First-principles data

Crystal  Symmetry  System  measured  Method  Remark  Result
NbSe2  P63/mmc  two-dimensional (2D) nanosheet, layer count 1  -  vdW-DF-cx  doubtful: it includes the strain energy of another functional's geometry  energy of formation -0.79 eV per atom
TiO2-B  -  (110) surface, 7.1 Å thick film  TiO2 (rutile, P42/mnm): mean surface energy 2.2 J/m² (surface enthalpy)  SevenNet-l3i5 (machine-learned potential)  -  surface energy 0.54 J/m²
Co3Ni2Si10  C2/m  neutral Si vacancy (site 1 of 5), 45-atom cell  -  r²SCAN  -  density of states within about 0.4 eV of the Fermi level 0.236 states/eV per atom
HfZrTi2O8  Amm2  -  -  GGA-PBEsol  doubtful  hole mass (harmonic mean over directions) 1.148 m_e
SiCO4  P2  neutral oxygen monovacancy (site 2 of 6), vs. pure elements, 36 atoms/cell  -  GGA-PBEsol  -  defect formation energy 4.50 eV
RhSi  P21/c  -  volume 13.04 Å³/atom (diffraction)  GGA-PBE  -  volume 13.4 Å³ per atom
MoSTe  P-3m1  two-dimensional (2D) nanosheet, layer count 1  -  DFT-LDA  doubtful  electron affinity 3.53 eV
GaTaO4  I41/amd  (110) surface, 4.5 Å film  -  HSE06@PBE  -  calculated smallest direct gap 4.254 eV
HfSnS3Se  Cm  -  -  PBE+D3(BJ)  -  volume 23.1 Å³ per atom
FeB2  Pnma  (100) surface, 11.9 Å thick film  -  r²SCAN  -  work function 5.22 eV
AgTaS3  Cmcm  Nb substituting for Ta, 1 in 6  -  r²SCAN+rVV10  -  density of states within about 0.4 eV of the Fermi level 0.046 states/eV per atom
MnB2  P6/mmm  neutral boron monovacancy, 24 atoms per supercell  -  GGA-PBEsol  -  mean outward shift of the defect site's first shell of neighbours -0.056 Å; largest shift of a host atom 0.056 Å
Hf3ZrO8  I-42m  neutral O vacancy (10-fold site), 24-atom cell, from the pure elements  -  AM05  doubtful: it includes the strain energy of another functional's geometry  defect formation energy 6.08 eV
orthorhombic GeSe  -  two-dimensional (2D) nanosheet, 2L  GeSe (orthorhombic (GeS-type, Pnma)): ionisation energy 5.47 eV (photoemission)  DFT-LDA  -  ionization potential 4.43 eV
Ag2ClBr  R-3m  -  -  DFT-LDA  -  calculated widest gap near the Fermi level 0.353 eV; calculated gap between filled and empty levels 0.353 eV
TiSnSSe3  Pm  two-dimensional (2D) nanosheet, layer count 1  -  GGA-PBE  doubtful: it includes the strain energy of another functional's geometry  energy of formation -0.71 eV per atom
WMoS2Se2  P3m1  -  WMoS2Se2 (alloy, P63/mmc): optical gap 1.74 eV (nanostructure, UV-Vis absorbance)  PBE0  -  calculated widest gap near the Fermi level 1.458 eV; calculated gap between filled and empty levels 1.458 eV
Pb2SeTe  R-3m  (11-20) surface, 4.4 Å film  -  MACE-MPA-0 (machine-learned potential)  -  surface energy 0.16 J/m²
Cu  -  slab cut parallel to the (111) plane, ≈10 Å thick, Cu → Ni substitution at the outermost Cu sites  -  GGA-PBEsol  -  net moment 0.10 μB per atom
chalcopyrite CuGaTe2  I-42d  neutral Li interstitial, 32-atom cell  undoped CuGaTe2 (chalcopyrite, I-42d): band gap 1.2 eV (300 K)  r²SCAN  -  calculated widest gap near the Fermi level 0.503 eV; calculated gap between filled and empty levels 0.000 eV
HfTiO4  P21/m  (010) surface, 5.5 Å thick film  -  HSEsol  doubtful: the cell's symmetry or starting geometry may have kept it from a lower structure  calculated smallest direct gap 5.275 eV
2H-MoTe2  P63/mmc  substitutional bromine on the tellurium site, 1 in every 16 substituted  -  rev-vdW-DF2  -  lattice constant a 3.516 Å; lattice constant c 14.10 Å; mean distance from the doped site to its 3 nearest neighbours 2.610 Å; change in volume per atom -0.634 %
CuSc  Cmcm  (010) surface, 14.8 Å thick film  -  GGA-PBE  -  density of states within about 0.2 eV of the Fermi level 0.893 states/eV per atom
rutile-type MoO2  -  (001) surface, 6.7 Å thick film  -  PET-OMAD-S (machine-learned potential)  -  surface energy 1.61 J/m²